{"formula": "zinc-blende CdTe", "xc": "PET-OMAD-S+D3(BJ) (machine-learned potential)", "atomic volume [A^3/atom]": 33, "experiment": "volume 34.01 Å³/atom (diffraction)"}
{"formula": "wurtzite CdO", "xc": "SevenNet-0 (machine-learned potential)", "atomic volume [A^3/atom]": 17, "experiment": "CdO (Fm-3m): volume 12.94 Å³/atom (diffraction)"}
{"formula": "wurtzite MgTe", "xc": "DFT (r2SCAN)", "atomic volume [A^3/atom]": 34, "experiment": "volume 33.00 Å³/atom (diffraction)"}
{"formula": "Li4BaN2 (lithium barium nitride)", "sg": "I41/amd, no. 141", "xc": "PET-OMAD-S (machine-learned potential)", "atomic volume [A^3/atom]": 15}
{"formula": "BiSbTe3", "sg": "C2/m", "xc": "PET-OMAD-S+D3(BJ) (machine-learned potential)", "atomic volume [A^3/atom]": 31}
{"formula": "Mg3Cd3S3Te2Se", "sg": "P31m, no. 157", "xc": "PET-MAD-S 1.6 (machine-learned potential)", "atomic volume [A^3/atom]": 28}
{"formula": "CsKMnH6", "sg": "F-43m", "xc": "DFT (PBEsol)", "atomic volume [A^3/atom]": 17}
{"formula": "anti-NiAs-type NbN", "xc": "DFT (PBE)", "atomic volume [A^3/atom]": 11, "experiment": "volume 10.55 Å³/atom (diffraction)"}